Compound & Space group & System & expt. & Method & Volume [Å3/atom] \\
\hline
Ta$_2$MnCuPt$_{12}$ & I4/mmm & -0.5% biaxial strain in the (001) plane & - & PET-OMat-S (machine-learned potential) & 15.4 \\
PaRu$_2$In & Fm$\bar{3}$m & -1.6% biaxial strain in the (001) plane & - & PET-MAD-S 1.6 (machine-learned potential) & 18.0 \\
CaZrO$_3$ (calcium zirconate) & R$\bar{3}$c & - & CaZrO3 (Pm-3m): volume 12.99 Å³/atom (diffraction) & rigid-ion Morse (force field) & 13.3 \\
epsilon-tellurium tetraiodide & - & +0.75% uniaxial strain along [001] & - & PET-MAD-S 1.6+D3(BJ) (machine-learned potential) & 42.1 \\
Gd4BiSbN4 & P4/mmm & - & - & HSE06 & 21.9 \\
Sr6IrO & P-31m & - & - & r²SCAN & 40.3 \\
BaIn2O4 & P21/m & -0.8% biaxial strain in the (100) plane & unstrained BaIn2O4 (P21/c): volume 14.68 Å³/atom (diffraction) & SevenNet-0 (machine-learned potential) & 16.2 \\
Pb$_3$S$_2$Te & P$\bar{3}$m1 & P3m1 order with 17% unlike pairs & - & HSE06 & 29.0 \\